Compound; Space group; Method; Atomic volume [Å^3/atom]; measured
GeO₈SiTi₂; Immm, No. 71; r2SCAN meta-GGA; 9.5; -
AsPTa₂; Imm2, No. 44; PET-OMat-S (machine-learned potential); 16.7; -
BiCa₁₂O₃P₂Sb₃; Fmm2, No. 42; SevenNet-0+D3(BJ) (machine-learned potential); 23.9; -
4H-CSi; P6₃mc, No. 186; SevenNet-0+D3(BJ) (machine-learned potential); 10.3; CSi (R3m): volume = 10.33 Å³/atom (diffraction)